Calculated properties

| crystal | symmetry | case | theory | remark | result | expt. |
|---|---|---|---|---|---|---|
| TiNbN₂ | P4/mmm, tetragonal | - | RPBE | - | density of states within about 0.2 eV of the Fermi level 0.498 states/eV per atom | - |
| TaMoTe₄ | P6̄m2, hexagonal | - | PW91 | - | density of states within about 0.2 eV of the Fermi level 0.542 states/eV per atom | - |
| Li₂MnO₂ | Immm, orthorhombic | - | PBEsol | not the ground state | density of states within about 0.2 eV of the Fermi level 0.246 states/eV per atom; spin polarisation near the Fermi level -99.87 %; shear modulus (Hill average) 56.95 GPa; Young's modulus (Hill average) 143.0 GPa; largest spin moment on one atom 2.485 μB; Poisson's ratio (Hill average) 0.256 | - |
| tungsten mononitride | P6₃mc, hexagonal | - | LDA | - | density of states within about 0.2 eV of the Fermi level 0.645 states/eV per atom; shear modulus (Hill average) 78.83 GPa; Young's modulus (Hill average) 219.3 GPa; energy relative to the WC type structure 84.05 meV/atom | WN (phase not stated): Young's modulus = 390 GPa (single crystal) |
| LiPdGa₂ | Fm3̄m, cubic | on the lattice of LiPdAl2 | PBEsol | - | density of states within about 0.2 eV of the Fermi level 0.212 states/eV per atom; mean Fermi velocity 10.99 10⁵ m/s; Drude plasma energy (mean over directions) 7.154 eV; resistivity times mean free path, ρλ (mean over directions) 11.24 10⁻¹⁶ Ω m² | - |
| A15 Mo₃Ga | - | - | PBE | - | density of states within about 0.2 eV of the Fermi level 0.449 states/eV per atom | - |
| tungsten(IV) sulfide | P3̄m1, trigonal | - | LDA | - | density of states within about 0.2 eV of the Fermi level 0.366 states/eV per atom; mean Fermi velocity 4.578 10⁵ m/s | - |
| CsCl-type PtMn | - | at 10 GPa | PBE | - | density of states within about 0.2 eV of the Fermi level 0.604 states/eV per atom; mean Fermi velocity 5.763 10⁵ m/s; spin polarisation near the Fermi level -42.14 %; largest spin moment on one atom 3.840 μB | PtMn (tetragonal, P4/mmm) at ambient pressure: ordered moment = 4.3 μB (for Mn, 290 K) |
| NaMoO₂ | R3̄m, rhombohedral | +1.2% biaxial strain in the (0001) plane | PBEsol | - | density of states within about 0.2 eV of the Fermi level 0.282 states/eV per atom; mean Fermi velocity 6.158 10⁵ m/s; energy relative to the unstrained cell 3.148 meV/atom; mean in-plane stress, positive in tension 4.316 GPa | - |
| iron tribromide | P6₃/mcm, hexagonal | on the lattice of FeCl3 | rev-vdW-DF2 | - | density of states within about 0.2 eV of the Fermi level 0.624 states/eV per atom; spin polarisation near the Fermi level -93.30 %; largest spin moment on one atom 0.944 μB | unstrained FeBr3 (R-3): ordered moment = 4.9 μB (single crystal, for Fe, 4.8 K, single-crystal neutron diffraction) |
| V₂Te₃ | R3̄, rhombohedral | +2% biaxial strain in the (0001) plane | PBEsol | - | density of states within about 0.2 eV of the Fermi level 1.010 states/eV per atom; spin polarisation near the Fermi level 89.28 %; largest spin moment on one atom 2.060 μB | - |
| CsCl-type MgPd | - | - | LDA (VWN) | - | density of states within about 0.2 eV of the Fermi level 0.424 states/eV per atom; Drude plasma energy (mean over directions) 7.605 eV; resistivity times mean free path, ρλ (mean over directions) 8.063 10⁻¹⁶ Ω m² | - |
| CuPtS₂ | P3̄m1, trigonal | - | PBE | - | density of states within about 0.2 eV of the Fermi level 0.496 states/eV per atom; mean Fermi velocity 5.218 10⁵ m/s | - |
| CdFeO₂ | P4/mmm, tetragonal | - | PBEsol | - | density of states within about 0.2 eV of the Fermi level 0.501 states/eV per atom; mean Fermi velocity 3.608 10⁵ m/s; spin polarisation near the Fermi level -63.84 %; largest spin moment on one atom 2.705 μB | - |
| B2 ruthenium monoaluminide | Pm3̄m, cubic | -4.5% uniaxial strain along [001] | PBEsol | - | density of states within about 0.2 eV of the Fermi level 0.727 states/eV per atom; mean Fermi velocity 5.902 10⁵ m/s; energy relative to the unstrained cell 22.56 meV/atom; uniaxial stress, positive in tension -12.50 GPa | - |
| OsSi | Pm-3m | - | r2SCAN | - | density of states within about 0.2 eV of the Fermi level 0.133 states/eV per atom | - |
| TaWN | P3m1, trigonal | - | PBE | - | density of states within about 0.2 eV of the Fermi level 0.606 states/eV per atom; mean Fermi velocity 6.007 10⁵ m/s; Drude plasma energy (mean over directions) 7.019 eV; Drude plasma energy (in the basal plane) 6.625 eV; Drude plasma energy (along c) 7.748 eV; resistivity times mean free path, ρλ (mean over directions) 6.581 10⁻¹⁶ Ω m² | - |
| VPtTe₄ | P2/m, monoclinic | -1% biaxial strain in the (001) plane | PBE | - | density of states within about 0.2 eV of the Fermi level 0.533 states/eV per atom; spin polarisation near the Fermi level 40.56 %; largest spin moment on one atom 2.062 μB | - |
| vanadyl molybdate | I4mm, tetragonal | at 5 GPa | PBEsol | - | density of states within about 0.2 eV of the Fermi level 0.274 states/eV per atom | - |
| GeSn₅ | P3m1, trigonal | -4.5% uniaxial strain along [0001] | PBE | - | density of states within about 0.2 eV of the Fermi level 0.101 states/eV per atom | - |
| Au₇GeSi | P3m1, trigonal | - | PBEsol | - | density of states within about 0.2 eV of the Fermi level 0.326 states/eV per atom | - |
| NaAlTe₂ | Amm2, orthorhombic | - | AM05 | - | density of states within about 0.2 eV of the Fermi level 0.399 states/eV per atom; mean Fermi velocity 6.166 10⁵ m/s | - |
| Zr4WSi5 | R-3m | - | PBEsol | doubtful | density of states within about 0.2 eV of the Fermi level 0.385 states/eV per atom | - |
| PbSi₂CGe₂ | Imm2, orthorhombic | on the lattice of SnSi2CGe2 | PBEsol | - | density of states within about 0.2 eV of the Fermi level 0.033 states/eV per atom | - |